Calculated properties

Within vdW-DF-C09, the (110) face of tetragonal NbAu4 (I4/m) (9.0-Å-thick slab) is found to have a work function of 4.83 eV. The point defect V(Ga)[0] (site 1 of 3) in monoclinic Ga3AlP2As2 (Pm) (32 atoms per supercell, pure elements as reference) was studied in r2SCAN, where its formation energy equals 4.58 eV. S substituting for I in CsH2I (Pmmn) (1 in 8) was studied in WC (remark: doubtful: it includes the strain energy of another functional's geometry), where its substitution energy equals 2.81 eV. The (100) face of tetragonal Fe2RhAu (I4/mmm) (5.7-Å-thick slab) was studied in PBEsol+DMFT, where its largest lasting moment of a d shell in the paramagnet equals 2.824 μB and its largest instantaneous moment of a d shell equals 2.953 μB. The point defect N(S)[0] in hexagonal Sc4SnN2S (P-6m2) (32 atoms per supercell, pure elements as reference) was studied in HSE06 (remark: doubtful: it includes the strain energy of another functional's geometry), where its formation energy equals 1.65 eV. Within HSE06, a neutral Co-on-Ti antisite (13-fold site) in Ti5Co2 (C2/c) (28-atom cell) (remark: doubtful: the average over energy may be far from the value at the Fermi level itself, and can even change the other way) is found to have a density of states within about 0.4 eV of the Fermi level of 0.486 states/eV per atom. tetragonal BaYBi (I4/mmm) was studied in PET-OMAD-S (machine-learned potential) (remark: without LO-TO splitting), where its highest zone-center phonon frequency equals 148 cm-1. titanium mononitride was studied in optPBE-vdW, where its volume equals 9.7 Å³/atom. In experiments on it, the volume is 9.49 Å³/atom (diffraction).